Simulation summary

crystal & space group & case & functional & remark & result & lab value \\
\hline
MnPbCl$_2$I$_2$ & - & isolated sheet, isotropic in-plane strain of +2.4% & HSE03 & - & theoretical bandgap 3.5 eV & - \\
Al$_3$CrO$_6$ & R3 & 3 GPa & hybrid DFT (HSE06) & - & highest spin moment of any atom 2.868 μ_B & - \\
W$_3$TaN$_4$ & Amm2 & -1% (001) biaxial strain & PET-OMAD-S (machine-learned potential) & - & strain-induced change in total energy 4.122 meV per atom; average in-plane normal stress (+ tensile, − compressive) -6.420 GPa & - \\
MoVTiN$_3$ & P3m1 & - & PET-OMAD-S (machine-learned potential) & - & minimum optical phonon frequency ω$_{min}$ at the Γ point (imaginary modes negative) 127.8 cm⁻¹ & - \\
In2GaAlAs4 & Pmm2, No. 25 & - & DFT-PBEsol & without LO-TO splitting & top zone-centre optical mode 338 cm⁻¹ & - \\
Pd$_2$LaAs$_2$ & I4/mmm & - & DFT-PBEsol & - & density of electronic states g(E) within roughly 0.2 eV on either side of the Fermi level 0.339 states/eV per atom & - \\
Al$_2$CuRh & Fm-3m & - & DFT-PBE & - & volume per atom 14 A^3/atom & - \\
Pt$_2$Pd$_2$GeSi & P-6m2 & - & DFT-PBEsol & - & volume per atom 14 A^3/atom & - \\
ZrSc$_2$SrO$_6$ & R32 & - & DFT-PBEsol & without LO-TO splitting & top zone-centre optical mode 725 cm⁻¹ & - \\
GeSb$_2$SeTe$_3$ & - & isolated sheet, uniaxially strained by -1% along a shortest lattice vector & DFT-PBEsol & - & theoretical min. direct gap 0.726 eV & - \\
γ-MoC & P-6m2 & - & DFT (r2SCAN) & without LO-TO splitting & top zone-centre optical mode 597 cm⁻¹ & - \\
WO$_3$ & Pm-3m & ε$_{biax}$ = +1% in the (001) plane, all other strains zero & DFT-PBEsol & doubtful & CBM effective mass 0.23 m_e & unstrained WO3 (P21/c): electron mass 0.9 m_e (298 K, approximate value) \\
ScBiAu$_2$O$_4$ & P-3m1 & +0.75% (0001) biaxial strain & DFT (r2SCAN) & - & unit cell dimension a 3.466 angstrom; density 9.169 g/cm^3; average nearest-neighbor distance 2.089 angstrom; shortest bond length from Sc to its first coordination sphere 2.194 angstrom; longest Sc–X distance (X = first-shell neighbor) 2.194 angstrom; out-of-plane strain ε$_⊥$ for the (0001) orientation -0.561 % & - \\
BiSnMn & Fmmm & - & DFT (r2SCAN) & doubtful: it includes the strain energy of another functional's geometry & formation enthalpy 0.1 eV/atom & - \\
alpha-Si$_3$N$_4$ & P31c & uniaxial [1-100] strain of +1.5%, laterally clamped & GFN1-xTB (tight binding) & - & CBM effective mass 0.83 m_e & Si3N4 (amorphous): electron mass 0.5 m_e (film, approximate value) \\
Ru2FePb & Fm-3m & - & DFT (LDA) & - & Fermi velocity averaged over the Fermi surface 2.947 10⁵ m/s; highest spin moment of any atom 3.023 μ_B & - \\
Ni$_9$LaMg$_2$ & R-3m & -0.5% (0001) biaxial strain & optB88-vdW & doubtful & magnetic moment 0.1 Bohr magnetons per atom & - \\
LaBiV2O8 & I-4m2 & - & DFT-PBEsol & - & volume per atom 15 A^3/atom & - \\
PtNi3 & P2/m & - & MEAM (force field) & doubtful: it relaxed to a cell whose proportions differ from the given one's by over 8% & volume per atom 12 A^3/atom & - \\
β-GaSe & P6$_3$/mmc & -2.25% (0001) biaxial strain & DFT-PBE & - & theoretical min. direct gap 1.341 eV & unstrained GaSe (P63/mmc): smallest direct gap 1.97 eV (powder, diffuse reflectance) \\
corundum (Al$_2$O$_3$) & - & ε$_{biax}$ = -3.6% in the (0001) plane, all other strains zero & DFT-PBE & without LO-TO splitting & top zone-centre optical mode 800 cm⁻¹ & unstrained Al2O3 (corundum, R-3c): highest zone-centre phonon 751 cm⁻¹ (ceramic, Raman backscattering) \\
MgSiO$_3$ & R3c & - & DFT (LDA) & - & CBM effective mass 0.44 m_e & - \\
HfSeTe & P3m1 & 2 GPa & DFT (LDA) & - & volume per atom 25 A^3/atom & - \\
Sn$_9$Si$_7$ & Cmm2 & ε$_{biax}$ = +1.6% in the (001) plane, all other strains zero & MACE-MPA-0 (machine-learned potential) & - & strain-induced change in total energy 5.297 meV per atom; average in-plane normal stress (+ tensile, − compressive) 1.792 GPa & - \\